formula; symmetry; system; functional; remark; result; lab value
tetragonal lead titanate; P4mm; +0.5% biaxial strain in the (001) plane; SCAN; doubtful: it relaxed to a cell whose proportions differ from the given one's by over 8%; ⟨σ∥⟩ (tension positive) 0.699 GPa; -
CoFeMnS4; Imma; -; PBE; not the ground state; calculated band-gap energy 0.0 eV; -
GeHfO4; P2_1/c; -; r2SCAN; -; ΔHf -2.7 eV/atom; -
manganese disulfide; Pnnm; -; AM05; -; maximum local spin moment 1.086 μB; MnS2 (pyrite, Pa-3): ordered moment = 5 μB (for Mn)
Al3B3N5P; P3m1; -; r2SCAN+rVV10; -; "a-axis lattice constant 2.774 Å; lattice constant c 17.03 Å; D_calc 3.136 g/cm³; nearest-neighbor distance averaged over all atoms 1.701 Å"; -
CsF6KNi; F-43m; -; MACE-MPA-0 (machine-learned potential); -; "polycrystalline shear modulus in the Voigt-Reuss-Hill approximation 10.74 GPa; Hill-averaged Young's modulus 28.19 GPa; stiffness matrix element C11 38.28 GPa; stiffness matrix element C12 18.42 GPa; stiffness matrix element C44 11.31 GPa"; -
ordered CsTlI1.5Cl1.5; R3m; +1% biaxial strain in the (0001) plane, other dimensions held; PBEsol; -; "hole effective mass (harmonic mean over directions) 0.684 m0; energy difference ΔE with respect to the unstrained lattice 0.619 meV/atom; ⟨σ∥⟩ (tension positive) 0.354 GPa"; -
calcium orthogermanate; Pbam; -; PBE; -; mean atomic volume 12 Å3/atom; Ca2GeO4 (Pnma): volume = 14.46 Å³/atom (295 K, diffraction)
ordered Cd0.25Mg0.25Hg0.5S0.25Te0.75; Pmm2; -; PET-OMat-S (machine-learned potential); -; mean atomic volume 33 Å3/atom; -
BaO6PbSn2; P4/mmm; -; PBEsol; -; a-axis lattice constant 4.097 Å; -
CaCl6Mg2; -; nanosheet; PW91; -; IP 8.3 eV; -
HfZr2CN2; P3m1; -1.2% uniaxial strain along [0001]; PBEsol; -; calculated band-gap energy 0.0 eV; -
SbTeTh; P4/nmm; -; AM05; -; mean density of states in a window of roughly ±0.2 eV centred on EF 0.490 states/eV per atom; -
NaV2S4; P2/m; -; MACE-MPA-0 (machine-learned potential); -; bulk modulus B 35 GPa; -
InGa4; P4/nbm; -; AM05; -; mean atomic volume 20 Å3/atom; -
ordered Bi2Se0.75Te0.25; P3m1; -; r2SCAN+D3(BJ); -; mean density of states in a window of roughly ±0.4 eV centred on EF 0.463 states/eV per atom; -